compound, space group, measured, functional, modulus of elasticity in shear [GPa], Young's modulus E [GPa]
LiCa6Ni5N6, P2/m, -, r2SCAN, 53, 136
Ni2Hf2Ti3O12, Pc, -, r²SCAN+U, 89, 231
MgSiN2, R-3m, "MgSiN2 (Pna21): shear modulus 113 GPa (powder), Young's modulus 281 GPa (ceramic)", PBEsol, 196, 459
NbVO5, I-4, -, r2SCAN, 30, 74
MgAl2ZrN4, Pc, -, r2SCAN, 78, 202
tetragonal NaBH4, P4_2/nmc, -, r2SCAN, 12, 31
Tl2Se, P6_3/mmc, -, r²SCAN+rVV10, 7, 19
BeB9O13(OH)3, P1, -, r2SCAN, 139, 318
ordered Sc0.25In0.75N, P6_3mc, -, r2SCAN, 52, 139
RaMn2N2, I-4m2, -, r2SCAN, 52, 133
Be2SbO3F, R3, -, r²SCAN+rVV10, 44, 115
Sn2Se3, Pnma, -, r²SCAN+rVV10, 15, 39
Ti3VN4, Cmmm, -, r2SCAN, 201, 488
Ti3TaFe4Sb4, P-43m, -, r2SCAN, 70, 176
VCr2AlC2, P6_3/mmc, -, r2SCAN, 121, 292
Y2Rh3AuZn2, P4/mmm, -, r²SCAN+rVV10, 52, 138
WBe2C2, P6_3/mmc, -, r2SCAN, 264, 609
Zr2Re3Zn, P6_3/mmc, -, r2SCAN, 86.3, 229
InSn3Sb, C2/m, -, r2SCAN, 23, 59
Sc2CrMoN4, P1, -, r2SCAN, 163, 398
MgSn2Sb2, Cmc2_1, -, r²SCAN+rVV10, 15, 39
Sc2TiCoC3, P4/mmm, -, PBEsol, 101, 256
NaFe2O5, Cmcm, -, r2SCAN, 51, 127
NaLi7I8, Fm-3m, -, r2SCAN, 13, 32
TlAgHg2Te4, I-42m, -, r²SCAN+rVV10, 12, 34
CuWO4, C2/c, -, r²SCAN+U, 7, 13
CaCO3, P2_1/c, "CaCO3 (R-3c): Young's modulus 88.3 GPa (polycrystal, 298 K, pressed powder compact, extrapolated to zero porosity, four-point beam flexure); CaCO3 (calcite, R-3c): shear modulus 32 GPa (isotropic polycrystal average)", r2SCAN, 55, 141
cubic K2SiF6, Fm-3m, -, r2SCAN, 12, 31
Fe2Co3Ge, P-3m1, -, r2SCAN, 108, 276
SrSn2, R-3m, -, r²SCAN+rVV10, 28, 69
Mg2TiO3, P-3m1, -, r²SCAN+U, 124, 296
C14 HfFe2, P6_3/mmc, -, r2SCAN, 92, 229